First-principles data

Calculations on Mg2Pb3GeSn2Te8 (C2/m, monoclinic) with HSE06 yield a calculated minimum vertical band gap of 0.604 eV.
With HSE06+D3, we obtain for selenium trioxide (Ama2, orthorhombic) a calculated minimum vertical band gap of 4.280 eV and a hole conductivity effective mass (directional harmonic mean) of 2.687 m_e.
Calculations on Be2F3I (Cm, monoclinic) (under uniaxial strain of +1% in the [010] direction) with HSE06+D3 yield a calculated minimum vertical band gap of 6.072 eV, an E_strain of 0.546 meV atom⁻¹ and a uniaxial stress (+ tensile, − compressive) of 1.027 GPa.
Calculations on hexagonal zinc sulphide with HSE06 yield a calculated minimum vertical band gap of 3.363 eV. Measurements on ZnS (P63mc) find a band gap of 3.91 eV (2H, 2 K, gap at Gamma).
Calculations on C3H3BrN2O3 (P21/m) (at 2 GPa) with CAM-B3LYP yield a calculated minimum vertical band gap of 7.043 eV.
Calculations on Pb3MgS3Se (R3m, rhombohedral) (under biaxial strain of +1.5% in the (0001) plane) with HSE06 yield a calculated minimum vertical band gap of 1.111 eV and a median energy of optical transitions of 3.759 eV.
Calculations on C3H6N10O3 (P1, triclinic) with HSE06+D3(BJ) yield a calculated minimum vertical band gap of 2.552 eV and a hole conductivity effective mass (directional harmonic mean) of 1.890 m_e.
With TASK, we obtain for sodium thioarsenate (I-42m, tetragonal) a calculated minimum vertical band gap of 3.357 eV.
Calculations on chalcopyrite CuAlS2 (I-42d) (-1% biaxial strain in the (110) plane) with HSE06 yield a calculated minimum vertical band gap of 3.106 eV and a median energy of optical transitions of 7.887 eV. Experiment gives unstrained CuAlS2 (chalcopyrite, I-42d) a band gap of 3.5 eV.
With HSE06@PBE, we obtain for BaAl2ZrO6 (P21/c) a calculated minimum vertical band gap of 5.770 eV.
Calculations on RbPbCl3 (R-3) with PBEsol+D3 yield a calculated minimum vertical band gap of 3.643 eV.
Calculations on weberite-type TaLa3O7 with r²SCAN+rVV10 yield a calculated minimum vertical band gap of 4.069 eV. In experiments on it, the band gap is 4.6 eV (orthorhombic weberite).
Calculations on Ga5In2P7 (R3m, rhombohedral) with PBEsol yield a calculated minimum vertical band gap of 0.859 eV.
With evGW0@r²SCAN, we obtain for Al2CuAgO4 (P-6m2) a calculated minimum vertical band gap of 2.681 eV.
Calculations on Sr6AsP2At3 (C2/m, monoclinic) (under uniaxial strain of -2% in the [100] direction) with PBEsol yield a calculated minimum vertical band gap of 1.471 eV.
With DD-RSH-CAM, we obtain for C14N2H6SeS (P1, triclinic) a calculated minimum vertical band gap of 2.744 eV.
With HSE12s, we obtain for silver aluminium sulfide (Pna2_1, orthorhombic) (under uniaxial strain of +1.5% in the [001] direction) a calculated minimum vertical band gap of 3.417 eV, an E_strain of 1.309 meV atom⁻¹ and a uniaxial stress (+ tensile, − compressive) of 1.322 GPa. When unstrained AgAlS2 (chalcopyrite, I-42d) is measured, the band gap is 3.13 eV.
With HSE06, we obtain for ordered PbZr0.5Ti0.5N2 (P4mm, tetragonal) a calculated minimum vertical band gap of 1.168 eV.
With HSE06+D3(BJ), we obtain for C18H10Cl2O2S2 (P-1, triclinic) (under 4.5 GPa) a calculated minimum vertical band gap of 1.816 eV. Experimentally, C18H10Cl2O2S2 (P-1) at ambient pressure has an optical gap of 2.08 eV (295 K, optical spectroscopy).
With HSE06, we obtain for HfGeO4 (Cmmm) (-3.6% biaxial strain in the (100) plane) a calculated minimum vertical band gap of 3.557 eV, a median energy of optical transitions of 12.62 eV, an E_strain of 54.23 meV atom⁻¹ and a mean biaxial stress (tension positive) of -23.88 GPa.
Calculations on C12H14N4O2 (P2_1/c, monoclinic) (under 3 GPa) with HSE06+D3 yield a calculated minimum vertical band gap of 4.231 eV and a hole conductivity effective mass (directional harmonic mean) of 5.548 m_e.
With HSE06+D3(BJ), we obtain for C8H5BrN4 (P-1, triclinic) (under 3 GPa) a calculated minimum vertical band gap of 3.546 eV.
With HSE06+D3, we obtain for C10H12O8 (P-1) (at 1 GPa) a calculated minimum vertical band gap of 4.584 eV.
With HSE06, we obtain for ordered Mg0.5Cd0.5Te0.375S0.125Se0.5 (P1, triclinic) (cell parameters taken from Mg4Pb4Te3SSe4) a calculated minimum vertical band gap of 1.635 eV.